Simulation summary

Within DFT-PBEsol, BiSnAu₂ (space group Pmmn) is found to have a formation energy of -0.14 eV per atom.
Hg_Au (12-fold site) in Cu₂Au₇ (space group P6̄2m) (1 out of 21) was studied in BEEF-vdW, where its substitution energy E_sub equals 0.41 eV.
A (1 1 0) slab of AlZnY₂ (space group P4/mmm) (d_slab = 10.0 Å) was studied in r2SCAN+SOC, where its vacuum work function equals 3.58 eV.
The (10-11) surface of alpha-quartz GeO2 (space group P3121) (6.9 Å film) was studied in r2SCAN+D3(BJ), where its surface energy equals 1.48 J/m².
A (0 1 0) slab of Ta₃Zr₂Ge₄ (space group P2₁/c) (d_slab = 3.5 Å) was studied in HSEsol (remark: doubtful: it includes the strain energy of another functional's geometry), where its surface energy equals 2.47 J/m².
Neutral Vac_Sb (site 3 of 3) in Sn₂AgSb₃ (space group Cc) (pure-element reservoirs, 36-atom supercell) was studied in SG4 (remark: doubtful: it includes the strain energy of another functional's geometry), where its ΔE_f equals 0.70 eV.
Within DFT-r2SCAN, a (1 0 0) slab of silver gallium disulfide (space group Pmn2₁) (d_slab = 3.9 Å) is found to have a surface energy of 0.24 J/m².
Within DFT-HSE06, Te_As in In₂Cs₂As₂O (space group C2/m) (1 out of 8) (remark: doubtful: it includes the strain energy of another functional's geometry) is found to have a substitution energy E_sub of 0.25 eV.
Within r2SCAN+rVV10, niobyl arsenate (space group P4/n) is found to have a calculated largest energy gap near the Fermi level of 3.559 eV and a calculated energy gap between occupied and unoccupied states of 3.559 eV.
Within vdW-DF3-opt2, a film, in (0001) orientation, of RuV₂ (approx. thickness: 13 Å, orientation: {111} (parent cubic basis)) is found to have a vacuum work function of 4.21 eV.
Bi substituting for Te in Cu2CdGeSe3Te (space group Cm) (1 in 4) was studied in optPBE-vdW (remark: doubtful: it includes the strain energy of another functional's geometry), where its substitution energy E_sub equals 1.11 eV.
A (0 0 1) slab of Hf₂O (space group Pnnm) (d_slab = 7.9 Å) was studied in DFT-PBEsol, where its mean density of states in a window of roughly ±0.2 eV centred on E_F equals 0.671 states/eV per atom.
Within r2SCAN+SOC, Ga₅RhIrBa (space group C2/m) (remark: doubtful: it includes the strain energy of another functional's geometry) is found to have a mixing energy relative to BaIr₂Ga₅ and BaRh₂Ga₅ in the Immm structure of -1.589 meV/atom.
Within DFT-PBEsol, Cl substituting for B in Cr2B (space group I4/mcm) (1 in 8) is found to have a substitution energy E_sub of 3.87 eV.
Within DFT-HSE06, a film, in (100) orientation, of NiCoIr₂ (approximately 7 Å thick, with Pt on the outermost Co sites) (remark: doubtful) is found to have a vacuum work function of 5.22 eV.
A (1 0 0) slab of ordered GaP₀.₄As₀.₄Sb₀.₂ (space group C2) (d_slab = 4.5 Å) was studied in DFT-PBEsol (remark: doubtful), where its vacuum work function equals 4.55 eV.
Within DFT-HSE06, a sheet of GeS (space group P3m1) (2 layers) (remark: doubtful) is found to have an EA of 4.88 eV. In the lab, GeS (Pnma) shows an electron affinity of 4.11 eV (photoemission ionisation energy minus band gap).
Nb substituting for Zr in C15 ZrMo2 (space group Fd-3m) (1 in 8) was studied in rVV10 (remark: doubtful: it includes the strain energy of another functional's geometry), where its substitution energy E_sub equals 0.60 eV.
The (110) surface of Ca5Zn4Ga (space group P4/mmm) (10.2 Å film) was studied in DFT (LDA), where its vacuum work function equals 3.05 eV.
Within optB88-vdW, Zr₂Hf₃Sc (space group P6̄2m) is found to have a mean density of states in a window of roughly ±0.4 eV centred on E_F of 0.925 states/eV per atom.
Within DFT-PBEsol, a (1 1 0) slab of Cr₃Si₄ (space group I4/mmm) (d_slab = 4.3 Å) is found to have a vacuum work function of 4.58 eV.
SnPd₄Mg₅ (space group P4/mmm) was studied in DFT-r2SCAN, where its unit-cell edge length a equals 3.127 Å, its lattice parameter c equals 17.68 Å, its density ρ equals 6.396 g/cm³, its average distance from each atom to its closest neighbor equals 2.764 Å and its shortest interatomic distance equals 2.718 Å.
Zn_Ga (next to 4 Cu, 4 Ga and 2 Pd) in Ga₈Cu₃Pd₂ (space group Cmmm) (1 out of 16) was studied in WC, where its mean density of states in a window of roughly ±0.4 eV centred on E_F equals 0.310 states/eV per atom.
A (1 0 0) slab of ordered Sn₀.₅Ge₀.₅ (space group P2₁) (hydrogen-terminated film, 12.6 Å thick) was studied in PBEsol+D3(BJ), where its valence band maximum below the vacuum level equals 4.77 eV.